DFT results

* Bi₂Si₃O₉ (P6₃/m, no. 176), under biaxial strain of +1.5% in the (101̄0) plane: B3PW91 theoretical band gap 5.43 eV
* molybdenum platinum germanide (MoPtGe) (Pnma, no. 62): PET-OMat-S (machine-learned potential) formation energy -0.16 eV/atom
* TaAg₃SSe₃ (R3m, no. 160): DFT-PBEsol min. optical phonon freq. at Γ (imag. as negative) 43.27 cm^-1
* silver aluminum gallium sulfide (Ag₃AlGa₂S₆) (P31c, no. 159): MN15-L median ħω of optical transitions 5.947 eV
* SnZrS2Se2, sheet, on the lattice of SnGeS2Se2: PET-OMat-S (machine-learned potential) (remark: without LO-TO splitting) highest Γ-point phonon frequency 331 cm^-1
* Ca-Co-Ga compound CaCo₂Ga₂ (I4/mmm, no. 139): DFT-PBEsol cell volume per atom 16.1 Å3/atom
* MgZr3As (Pm-3m): vdW-DF-cx Poisson's ratio (Hill) 0.308, longitudinal wave velocity of the polycrystalline aggregate 5.425 km/s, transverse sound velocity v_t of the polycrystalline aggregate 2.859 km/s, Debye temperature Θ_D from the average sound velocity 324.6 K
* Ce-Ir-Sn compound CeIrSn₃ (I4mm, no. 107), in the unit cell of CeIrGe₃: DFT (LDA) net spin moment 0.07 μB/atom
* CH₃N₃O₂Se (P1̄, no. 2), under biaxial strain of +0.8% in the (010) plane: PET-MAD-S 1.6+D3(BJ) (machine-learned potential) cell volume per atom 11.9 Å3/atom
* B-type scandium oxide: DFT-r2SCAN cell volume per atom 11.1 Å3/atom [measured: Sc2O3 (Ia-3): volume = 11.96 Å³/atom (diffraction)]
* AgC4N3 (Ima2): DFT (LDA) theoretical E_g^dir 3.288 eV
* Zr-Au-In compound Zr₄AuIn₃ (P4/mmm, no. 123): SevenNet-0 (machine-learned potential) (remark: without LO-TO splitting) highest Γ-point phonon frequency 154 cm^-1